{"compound": "Cs2MnVF6", "space_group": "P-6m2", "method": "r2SCAN+U", "magnetic moment per atom [Bohr magnetons per atom]": 0.0}
{"compound": "ZrOSe", "space_group": "P4/nmm", "method": "r²SCAN", "mass density [g/cm^3]": 6.86, "formation energy with respect to competing phases [meV atom⁻¹]": 58}
{"compound": "GdCd4O(BO3)3", "space_group": "Cm", "method": "GGA-PBE", "maximum on-site magnetic moment [μ_B]": 6.78, "magnetization [T]": 0.00, "energy of the lowest non-ferromagnetic order relative to the ferromagnetic state [meV per magnetic atom]": -3}
{"compound": "LiFe4CrO8", "space_group": "C2/m", "system": "element: Cr", "method": "PBEsol+U+V (U and V by linear response)", "maximum local magnetic moment (PBEsol+U+V) [μ_B]": 3.89}
{"compound": "Sc6Be16Si7", "space_group": "Fm-3m", "method": "r²SCAN", "magnetic moment per atom [Bohr magnetons per atom]": 0.0}
{"compound": "BaCuScTe3", "space_group": "Cmcm", "method": "GGA-PBE", "formation energy per atom [eV/atom]": -1.2}
{"compound": "NaCrTe2", "space_group": "P-3m1", "expt.": "saturation moment per atom 0.65 μB (single crystal, in a saturating field, 2 K, SQUID magnetometry)", "method": "r²SCAN", "remark": "the magnetic order is undecided", "maximum on-site magnetic moment [μ_B]": 3.22, "magnetization [T]": 0.00, "energy of the lowest non-ferromagnetic order relative to the ferromagnetic state [meV per magnetic atom]": -0.6}
{"compound": "BaAgOS", "space_group": "C2/m", "method": "HSE", "formation energy per atom [eV/atom]": -1.3}
{"compound": "Pd2Pb", "space_group": "Pnma", "method": "r²SCAN", "shear modulus [GPa]": 25, "Young's modulus (Y) [GPa]": 69}
{"compound": "CaFeO3", "space_group": "Pnma", "system": "double counting: following, kelvin: 600", "method": "PBEsol+DMFT at 600 K, paramagnetic", "paramagnetic DFT+DMFT gap [eV]": 0.4, "largest long-lived local moment along one axis in paramagnetic DMFT [μ_B]": 4.2, "max. local √⟨m_z²⟩ (DMFT) [μ_B]": 4.29}
{"compound": "Pb2IF3", "space_group": "P-3m1", "method": "GGA-PBE", "theoretical bandgap energy [eV]": 3.0}
{"compound": "Cu2B2SeS3", "space_group": "P2221", "method": "HSE", "theoretical bandgap energy [eV]": 2.7}